As measured, MoN (P63mc) has a volume of 10.01 Å³/atom (diffraction). When NiAs-type MoN is calculated with MACE-MPA-0 (machine-learned potential), the volume is 9.9 Å³ per atom.